PBEsol run on Zr2Nb2Cu3 in P6/mmm finished: average volume per atom = 16 Å3/atom
r2SCAN run on Zr2ReCo3 in #194 finished: heat of formation = -0.2 eV per atom
PBE run on Ca2Pd2Zn in #71 (remark: metallic, and in good metals electrons carry most of the heat) finished: electronic thermal conductivity at 300 K from the Wiedemann–Franz law (r2SCAN) = 80.00 W m⁻¹ K⁻¹, average sound velocity vm = 2.48 km s⁻¹, highest acoustic velocity v_max over all propagation directions = 4.77 km s⁻¹, minimum acoustic velocity v_min over all propagation directions = 1.87 km s⁻¹, Zac (polycrystalline) = 23.2 MRayl, Cahill–Watson–Pohl κL,min at T = 300 K = 0.59 W m⁻¹ K⁻¹
r2SCAN run on BeThO3 in #160 finished: magnetic moment = 0.0 μ_B/atom
r2SCAN run on strontium dioxide in #194 finished: magnetic moment = 0.0 μ_B/atom
r2SCAN+rVV10 run on AcBi2O4I in #59 finished: ρ_calc = 8.52 g/cm3, cohesive energy = 4.71 eV per atom
r2SCAN run on TiTcSi in #129 finished: largest atom-resolved magnetic moment = 0.49 μB, net magnetization = 0.19 T, unsigned degree of spin polarisation at EF = 17 %, energy of the lowest non-ferromagnetic order relative to the ferromagnetic state = 4 meV per magnetic atom
PBE, unrelaxed run on RbCrICl2 in P42/mcm finished: avg. AM spin splitting (DFT-PBE) = 0.047 eV, PBE maximum altermagnetic splitting ΔE_max = 0.50 eV, max. site magmom (PBE) = 3.48 μB
r2SCAN run on Ca2PtZn in Pmn21 finished: ρ_calc = 5.82 g/cm3, E_hull (compound itself excluded from the hull) = 3 meV per atom, cohesive energy = 3.54 eV per atom, DOS at the Fermi level = 0.51 per eV per atom
HSE06 run on caesium magnesium bromide in #194 finished: calculated minimum direct band gap = 5.46 eV
r2SCAN run on Y2Fe8Co9 in #166 finished: average volume per atom = 13 Å3/atom
evGW0 run on SrScAlO4 in Pnma finished: calculated band gap = 7.2 eV
r2SCAN run on Ca3Mn5O12 in #146 (remark: the magnetic order is undecided) finished: largest atom-resolved magnetic moment = 3.93 μB, net magnetization = 0.05 T, energy of the lowest non-ferromagnetic order relative to the ferromagnetic state = -35 meV per magnetic atom
PBE run on Sc2ZnGa in #225 finished: heat of formation = -0.5 eV per atom
r2SCAN+U run on Tb2NiMnO6 in P21/c finished: heat of formation = -2.9 eV per atom
PBE run on calcium samarium oxyborate in #8 finished: average volume per atom = 13 Å3/atom [lab value: volume = 12.76 Å³/atom (diffraction)]